Simulation summary

With rVV10, we obtain for ThCr2B6 in Immm an electronic density of states near the Fermi level (within about 0.4 eV) of 0.420 states/eV per atom.
With DFT (PBE), we obtain for a freestanding sheet of TiPt2S2Se4 a direction-averaged hole mass mh (harmonic mean) of 0.341 mₑ.
Calculations on RuRh in R-3m with PET-OMat-S (machine-learned potential) yield an enthalpy of formation of 0.06 eV atom⁻¹.
With DFT (PBE), we obtain for a (1 0 0) slab of KO3Cl in Pnma (film 13.8 angstroms in thickness) an IP of 6.51 eV.
With SevenNet-0 (machine-learned potential), we obtain for PtAuSn8 in C222 a bulk modulus B of 54 GPa.
Calculations on NbSnS4 in P2/m with PBE+D3(BJ) yield a lattice constant a of 5.594 angstrom, a unit cell dimension b of 3.504 angstrom, a c lattice constant of 6.442 angstrom, a theoretical density of 4.470 g/cm3, an average nearest-neighbor distance ⟨dNN⟩ of 2.492 angstrom and a β (conventional cell) of 90.70 °.
With DFT (PBEsol), we obtain for a (0 0 1) slab of WMoC in P2_1/c (film 6.0 angstroms in thickness) a surface energy of 3.53 J m-2.
With DFT-LDA, we obtain for 1T-RhTe2 in P-3m1 an electronic density of states near the Fermi level (within about 0.4 eV) of 0.523 states/eV per atom.
With revPBE, we obtain for the (001) surface of TiO2-II in Pbcn (9.8 Å film) an IP of 6.85 eV. Experiment gives TiO2 (P42/mnm) an ionisation energy of 7.36 eV (single crystal, (001) face, photoelectron spectroscopy).
With PBE+D3(BJ), we obtain for Bi incorporated on the Se sublattice (BiSe) (site 2 of 6) in ordered TaSe1.5Te0.5 in P3m1 (sublattice concentration 1/18) an electronic density of states near the Fermi level (within about 0.4 eV) of 0.587 states/eV per atom.
With RPBE+D3, we obtain for a (1 0 0) slab of tetragonal rutile SnO2 (film 4.8 angstroms in thickness) a surface energy of 1.21 J m-2.
Calculations on Nb4NiSi in P4/mcc with DFT (PBEsol) yield a lattice constant a of 6.163 angstrom and a c lattice constant of 4.924 angstrom.
Calculations on the (0001) surface of beta-Si3N4 in P63/m (4.4 Å film) with DFT (PBE) yield an IP of 5.84 eV.
With DFT (PBE), we obtain for a freestanding sheet of ordered W0.5Mo0.5Te2 a work function Φ of 4.49 eV.
Calculations on In2GaAs3 in P3m1 with PBE+D3 (remark: doubtful: it includes the strain energy of another functional's geometry) yield an enthalpy of formation of -0.27 eV atom⁻¹.
With SevenNet-l3i5 (machine-learned potential), we obtain for HfZr2SnO8 in P-1 a cell volume per atom of 13.0 A^3/atom.
Calculations on a (1 1 1) slab of L12 TiPt3 in Pm-3m (film 4.5 angstroms in thickness) with DFT-LDA (remark: doubtful: it includes the strain energy of another functional's geometry) yield a surface energy of 2.19 J m-2.
With DFT (PBEsol), we obtain for NbVSn2O8 in Immm a magnetic moment of 0.16 μB per atom.
Calculations on a neutral Sb-on-Ga antisite (SbGa) (site 1 of 4) in ordered Ga0.8Al0.2As0.8Sb0.2 in P1 (30-atom simulation cell, with respect to the elemental phases) with SevenNet-0 (machine-learned potential) yield a defect formation enthalpy ΔHf of 1.28 eV.
Calculations on Al3BAs4 in R3m with DFT (PBEsol) yield a lattice constant a of 3.861 angstrom and a c lattice constant of 38.39 angstrom.
With PET-MAD-S 1.6+D3(BJ) (machine-learned potential), we obtain for SnGe2S3Se3 in P31m a bulk modulus B of 42 GPa.
With DFT (PBEsol), we obtain for SiGe2N4 in Imma a cell volume per atom of 9.4 A^3/atom.
Calculations on a (0 0 1) slab of Ba2CuO3 in Immm (film 19.4 angstroms in thickness) with r2SCAN meta-GGA yield a work function Φ of 1.43 eV.
With DFT (PBEsol), we obtain for a (111)-cut slab of PtIn2 (approx. thickness 15 Å, Al instead of the outermost In) a work function Φ of 4.35 eV.